Computed values

compound  symmetry  method  result  expt.
V4O3F9  P1, triclinic  r²SCAN+U  calculated least direct gap 1.40 eV  -
Zn2GeO4  R-3  HSE06 hybrid DFT  calculated least direct gap 4.07 eV; calculated band gap with spin-orbit coupling 4.07 eV  band gap = 4.4 eV (powder, diffuse reflectance), band gap = 4.6 eV (willemite)